[DFT (r2SCAN)] fluorite cadmium fluoride in Fm-3m, uniaxially strained by -4.5% along [110]: electron effective mass m* = 0.40 m_0; vs experimental value: unstrained CdF2 (Fm-3m): electron mass 0.4 m_e
[DFT (PBE)] GeSi3C3Sn in Cm, (100) in-plane biaxial strain of +0.5%: DOS near EF (about ±0.2 eV) = 0.128 states/eV per atom, strain-induced change in total energy = 0.656 meV atom⁻¹, average in-plane stress (tensile positive) = 1.626 GPa
[SCAN] LaSnAlTiO6 in F-43m: average volume per atom = 11.4 Å^3/atom
[PET-OMat-S (machine-learned potential)] iron (Fe) in Fm-3m: incompressibility = 108 GPa; vs experimental value: Fe (bcc, Im-3m): bulk modulus 160 GPa
[DFT (PBEsol)] CaZnO2 in P3m1: average volume per atom = 14.4 Å^3/atom
[PBE+U] Pt2V2O7 in Fd-3m: E_f = -1.72 eV/atom
[PET-MAD-S 1.6 (machine-learned potential)] ordered Ta0.4Nb0.6P in P-6m2: frequency of the lowest Γ-point optical mode (negative values denote imaginary frequencies) = 78.64 cm⁻¹
[HSE06@PBE] Ge4SSeTe2, 2D slab: theoretical band-gap energy = 1.16 eV
[rVV10] GeS2 in Ibam, +1.2% biaxial strain in the (001) plane: average volume per atom = 26.5 Å^3/atom; vs experimental value: unstrained GeS2 (I-42d): volume 22.88 Å³/atom (diffraction)
[PBEsol+D3(BJ)] ordered Na0.5Li0.5Te in P63/mmc (remark: doubtful): DOS near EF (about ±0.2 eV) = 0.061 states/eV per atom
[PET-OMat-S (machine-learned potential)] Al2MnAg in P4/mmm: E_f = -0.19 eV/atom
[DFT (PBEsol)] ZnNi2O4 in Imma, [100] axis strained by -2.25%, remaining dimensions unchanged: theoretical band-gap energy = 0.00 eV
[DFT-LDA] BaCa2Ti3O9 in Cmmm, at 6 gigapascals: average volume per atom = 11.2 Å^3/atom
[PET-MAD-S 1.6 (machine-learned potential)] Ta2S5 in C2/m: E_f = -0.82 eV/atom
[DFT (PBEsol)] PtPdSi2 in Pmn21: distance from Pd to its farthest first-shell neighbor = 2.893 Å
[MACE-MPA-0+D3(BJ) (machine-learned potential)] Zn2ScAl3O8 in Cm: average volume per atom = 10.4 Å^3/atom